Simulation summary

According to r2SCAN+rVV10, thortveitite-type scandium disilicate has a bulk modulus of 175 GPa.
At the r2SCAN+rVV10 level, BaCaPCl in R3m shows a bulk modulus of 35 GPa.
At the r²SCAN level, W5Ir2B14 in Cmcm shows a crystallographic density D_x of 12.27 g/cm^3, a formation energy with respect to competing phases of -1 meV atom⁻¹, a cohesion energy of 7.05 eV atom⁻¹ and a density of states at the Fermi level of 0.17 per eV per atom.
According to r2SCAN+rVV10, Ti₂N₂BrF in P4/nmm has an atomic volume of 16.1 Å³/atom.
At the phonons alone in PBEsol, with the spins held in order, at 300 K level, L10 MnPd in P4/mmm shows an electron mean free path due to electron-phonon scattering at 300 K of 43.1 nm and an electron-phonon resistivity ρ_e-ph at T = 300 K of 12.21 μΩ cm.
At the Boltzmann equation in r2SCAN+U level, WBO₄ in I4₁/amd (temperature: 300, grain: 20) (remark: without scattering by spins) shows an average lattice thermal conductivity at 300 K from the Boltzmann transport equation with r2SCAN+U of 45.52 W m⁻¹ K⁻¹, a smallest principal value of the lattice thermal conductivity tensor at 300 K from the Boltzmann transport equation with r²SCAN+U of 39.32 W m⁻¹ K⁻¹, a lattice thermal conductivity anisotropy κ_max/κ_min at 300 K (r2SCAN+U, BTE) of 1.47 and an average κ_lat (r2SCAN+U, 300 K, grain size 20 nm) of 8.9 W m⁻¹ K⁻¹.
At the r2SCAN+rVV10 level, MgSb₂ in I4₁22 (temperature: 300) shows a max. principal κ_L (300 K, BTE, r2SCAN) of 4.24 W m⁻¹ K⁻¹, a mean κ_lat at 300 K with no phonon–isotope scattering (r2SCAN phonon BTE) of 3.51 W m⁻¹ K⁻¹, a four-phonon contribution to the total scattering rate of heat-carrying phonons at 300 K (BTE, r2SCAN) of 11.3 %, a r2SCAN BTE mean free path Λ_50 at 50% thermal conductivity accumulation at 300 K of 52.7 nm, a lattice thermal conductivity along the a axis at 300 K from the Boltzmann transport equation with r2SCAN of 3.09 W m⁻¹ K⁻¹ and a r2SCAN lattice thermal conductivity κ_L in the b direction at 300 K from the phonon Boltzmann equation of 3.09 W m⁻¹ K⁻¹.
According to r²SCAN, Ga7AsN6 in R3 has an atomic volume of 12.6 Å³/atom.
According to Meep, on r2SCAN+rVV10, BiInS₂ in P6₃/mmc has an extinction ratio of the wire grid at 193 nm of 24.4 dB and a WGP transmittance at 193 nm of 28 %.
At the HSE06 level, LiCdTiNbO₆ in Pc shows a magnetic moment of 0.00 μ_B/atom.
At the r²SCAN level, InBr in Cmcm shows a crystallographic density D_x of 4.97 g/cm^3, a formation energy with respect to competing phases of -25 meV atom⁻¹ and a cohesion energy of 2.63 eV atom⁻¹. In the lab, InBr (Cmcm) shows a density of 4.96 g/cm³ (orthorhombic).
According to r²SCAN, Mn₃RhPd₂(310) surface in C2/m has a γ_surf of 1.74 J/m².
At the HSE06 level, tantalum borate in I4₁/amd shows a computed E_g^dir of 5.29 eV and a bandgap calculated with spin–orbit coupling (SOC) of 5.25 eV.
According to r2SCAN+rVV10, LiAlSn₃ in P4̄m2 has a magnetic moment of 0.00 μ_B/atom.
According to r2SCAN with the gap of HSE06, with independent particles, BiCuO₂ in P2₁/m has a thin-film extinction coefficient (k) at λ = 248 nm of 1.14 and a film refractive index at 248 nm of 2.59.
At the r²SCAN level, Ta₄C₃SCl in R3m shows an atomic volume of 14.0 Å³/atom.
According to Boltzmann equation in r2SCAN, KSnSb in P63mc (temperature: 300) has a mean phonon thermal conductivity at 300 K calculated with the r2SCAN functional of 2.24 W m⁻¹ K⁻¹, a smallest principal value of the lattice thermal conductivity tensor at 300 K from the Boltzmann transport equation with r²SCAN of 1.37 W m⁻¹ K⁻¹, a r2SCAN Boltzmann-transport lattice thermal conductivity anisotropy (highest/lowest direction) at 300 K of 1.95, a r2SCAN Boltzmann-equation mean phonon linewidth relative to frequency at 300 K of 2.20 % and a ratio of coherence conductivity κ_c to total lattice thermal conductivity κ_L at 300 K (BTE with the r2SCAN functional) of 3.00 %.
According to r²SCAN, TlAu₃S₂(010) surface in Ima2 has a γ_surf of 0.51 J/m².
At the Boltzmann equation in r2SCAN level, barium orthotellurate in P2₁/c (temperature: 300) shows a mean phonon thermal conductivity at 300 K calculated with the r2SCAN functional of 0.66 W m⁻¹ K⁻¹, a smallest principal value of the lattice thermal conductivity tensor at 300 K from the Boltzmann transport equation with r²SCAN of 0.57 W m⁻¹ K⁻¹, a r2SCAN Boltzmann-transport lattice thermal conductivity anisotropy (highest/lowest direction) at 300 K of 1.32, a r2SCAN Boltzmann-equation mean phonon linewidth relative to frequency at 300 K of 7.32 % and a ratio of coherence conductivity κ_c to total lattice thermal conductivity κ_L at 300 K (BTE with the r2SCAN functional) of 61.21 %.
At the r²SCAN level, the (010) surface of orthorhombic perovskite CaCoO3 in Pnma shows a γ_surf of 0.97 J/m².
According to r2SCAN+rVV10, SnGeSeS(010) surface in Pmn2₁ has a γ_surf of 0.26 J/m².
At the Meep, on r2SCAN level, Mn7Co in Im-3m shows an extinction ratio of the wire grid at 193 nm of 10.6 dB and a WGP transmittance at 193 nm of 24 %.
At the r²SCAN level, Na2Sn2Br3Cl3 in R3 shows an electronic dielectric constant of 3.63.
According to r²SCAN, LiMgMn₂GeAs in P4mm has an atomic volume of 17.4 Å³/atom.
At the r²SCAN level, MnFeCo4 in P3m1 shows a bulk modulus of 187 GPa.
At the r2SCAN, for the best-conducting or the mean polarisation level, TiNiPt₂ in P4/mmm (wavelength: 633, thickness: 10) (remark: above a zero of ε1 at 0.33 eV that is too damped to count) shows a lowest plasmon energy ħω_p (highest-conductivity or averaged polarization) of 22.12 eV.
At the HSE06 level, ordered In₀.₂Al₀.₈N in Cc shows a lattice thermal conductivity along the a axis at 300 K from the Boltzmann transport equation with HSE06 of 73.80 W m⁻¹ K⁻¹, a κ_L along b at 300 K (BTE, HSE06) of 69.11 W m⁻¹ K⁻¹, a lattice thermal conductivity along the c axis at 300 K (BTE, HSE06) of 67.27 W m⁻¹ K⁻¹, a thermal-conductivity-weighted median phonon mean free path at 300 K from HSE06 BTE calculations of 830.4 nm, a Tr(κ_L)/3 of the isotope-pure crystal at 300 K from the phonon Boltzmann equation with HSE06 of 70.17 W m⁻¹ K⁻¹ and a four-phonon scattering rate normalized to the total rate for heat-carrying phonons at 300 K (BTE at the HSE06 level) of 2.0 %.
At the r²SCAN level, Zr₃Ni₃Sb₄ in I4̄3d shows a bulk modulus of 128 GPa.
At the TASK level, LuCuO₂ in R3̄m shows a computed TASK lowest direct band gap minus fundamental band gap of 0.28 eV.
According to r²SCAN, NaSrTaWO₆ in P4mm has a magnetic moment of 0.00 μ_B/atom.
According to HSE06+D3, LiAgGa2Se4 in I-4 has a computed band gap E_g of 2.51 eV. Experimentally, Li0.5Ag0.5GaSe2 (alloy, I-42d) has a band gap of 2.2 eV.
At the r2SCAN+rVV10 level, PbBi₈Sb₄As₃ in R3m shows a shear modulus of 15 GPa and an E of 39 GPa.